Hf2Ni2Sn (space group P4/mbm, tetragonal)
functional: r2SCAN
remark: doubtful: it includes the strain energy of another functional's geometry
formation energy per atom: -0.6 eV atom⁻¹

B2 TiRu (space group Pm-3m)
functional: optB88-vdW
bulk modulus: 220 GPa

aluminium nitride
functional: r2SCAN
Hill shear modulus: 132.9 GPa
Young's modulus (Voigt–Reuss–Hill average): 329.3 GPa
C11: 408.5 GPa
C12: 138.3 GPa
C13: 105.0 GPa
measured: shear modulus = 130 GPa (polycrystal, ultrasonic), Young's modulus = 345 GPa (298 K), C11 = 410 GPa, C12 = 140 GPa (wurtzite, 300 K), C13 = 99 GPa

LiAg5Pb2 (space group Pm, monoclinic)
functional: LAK
D(E) averaged from about 0.2 eV below to about 0.2 eV above EF: 0.255 states/eV per atom

Sr2Cu3InO7 (space group Pmmm, orthorhombic), uniaxially strained by +2% along [001]
functional: PBE
atomic volume: 13 A^3/atom

In2CO (space group P4/mmm, tetragonal), biaxially strained by +2% in the (001) plane, cell otherwise fixed
functional: MACE-MPA-0 (machine-learned potential)
strain-induced change in total energy: 8.435 meV per atom
avg. in-plane stress (+ = tension): 4.718 GPa

Sn4PbGe3 (space group Pm, monoclinic)
functional: PBEsol
unit-cell parameter a: 6.313 angstrom
b: 4.395 angstrom
unit-cell parameter c: 8.879 angstrom
ρ: 6.066 g/cm^3
average nearest-neighbour interatomic distance: 2.620 angstrom
interaxial angle β in the conventional cell: 90.09 deg

Al2SbAs (space group P-4m2)
functional: PBE
average electron effective mass: 0.11 m_0

Ti3V3C4 (space group P3m1)
functional: r2SCAN
remark: doubtful
atomic volume: 11 A^3/atom

vacancy-ordered double perovskite Rb2SeBr6
functional: HSE06@PBE
calculated band gap: 2.5 eV

AgCrSSe (space group R3m, rhombohedral)
functional: PET-OMat-S (machine-learned potential)
atomic volume: 20 A^3/atom

GaAl4P5 (space group Cm, monoclinic), (001)-plane biaxial strain: -2%
functional: PET-OMAD-S+D3(BJ) (machine-learned potential)
atomic volume: 19 A^3/atom

ScGaAl2N4 (space group Pm, monoclinic), (001)-plane biaxial strain: +1.6%
functional: PBE
average electron effective mass: 0.30 m_0

Zr2HfCN2 (space group I4/mmm, tetragonal)
functional: WC
calculated band gap: 0.0 eV

BaSrHf2O6 (space group P4/mmm, tetragonal), biaxially strained by +2% in the (100) plane, cell otherwise fixed
functional: PBEsol
calculated band gap: 3.4 eV

GaAl2N3 (space group C222, orthorhombic), (100)-plane biaxial strain: +1%
functional: r2SCAN
average electron effective mass: 0.28 m_0

RbCaBr2I (space group Pmma, orthorhombic), cell parameters taken from CsCaBr2I
functional: AM05
calculated band gap: 3.7 eV

Ti2CN (space group R-3m), +2.25% biaxial strain in the (0001) plane
functional: PET-OMat-S (machine-learned potential)
atomic volume: 10 A^3/atom

WZ aluminium arsenide, cell parameters taken from GaAs
functional: GFN1-xTB (tight binding)
min. optical phonon freq. at Γ (imag. as negative): 55.40 cm⁻¹

InGaS2 (space group Pmn2_1, orthorhombic)
functional: rSCAN
average electron effective mass: 0.29 m_0

Pb5STe4 (space group I4/mmm, tetragonal), uniaxially strained by +1.5% along [100]
functional: PET-OMAD-S (machine-learned potential)
strain-induced change in total energy: 0.729 meV per atom
applied uniaxial stress (σ > 0 for tension): 0.494 GPa

fluorite-type cobalt disilicide
functional: GFN1-xTB (tight binding)
Hill shear modulus: 42.28 GPa
Young's modulus (Voigt–Reuss–Hill average): 117.3 GPa
C11: 215.9 GPa
C12: 152.6 GPa
C44: 51.30 GPa
νH: 0.387
measured: Young's modulus = 160 GPa, C11 = 225 GPa (single crystal, 298 K, ultrasonic), C12 = 138 GPa (single crystal, 298 K, ultrasonic), C44 = 84 GPa (single crystal, 298 K, ultrasonic)

Mn2STe (space group Pm, monoclinic), uniaxially strained by -0.75% along [100]
functional: PET-OMat-S (machine-learned potential)
remark: doubtful: it relaxed to a cell whose proportions differ from the given one's by over 8%
strain-induced change in total energy: 0.127 meV per atom
applied uniaxial stress (σ > 0 for tension): -0.214 GPa

Li2CaGeO4 (space group I-42m), -1.5% biaxial strain in the (001) plane, other dimensions held
functional: PBEsol
average electron effective mass: 0.48 m_0

MnS (space group Cmc21)
functional: MACE-MPA-0 (machine-learned potential)
remark: doubtful
atomic volume: 23 A^3/atom
measured: MnS (F-43m): volume = 21.95 Å³/atom (diffraction)

Al3GaN4 (space group Pm-3m), at 16 GPa
functional: HSE06@PBE
calculated band gap: 3.7 eV
measured: Al3GaN4 (alloy, P63mc): band gap = 5.2 eV (film, doped, 295 K, photoluminescence)

VWSe4, sheet, +1% biaxial strain in its plane
functional: MACE-MPA-0 (machine-learned potential)
strain-induced change in total energy: 2.119 meV per atom
mean in-plane 2D stress (positive = tensile): 1.024 N/m

wurtzite aluminium antimonide, initialized in the wurtzite phase
functional: r2SCAN
formation energy per atom: -0.2 eV atom⁻¹
measured: AlSb (F-43m): formation enthalpy = -50.4 kJ/mol (298 K)

TeI, sheet, +0.75% biaxial strain in its plane
functional: r2SCAN
electron affinity: 4.5 eV

PtNiGeSi (space group Pm), +1% biaxial strain in the (010) plane
functional: PBE
atomic volume: 15 A^3/atom

InGa3O6 (space group Cm, monoclinic)
functional: PBE
calculated min. direct gap: 1.566 eV
measured: In0.5Ga1.5O3 (alloy, monoclinic beta-Ga2O3 type (dominant), C2/m): band gap = 4.55 eV (film)

Cu2Ta2P3Cl3 (space group Amm2)
functional: WC
atomic volume: 17 A^3/atom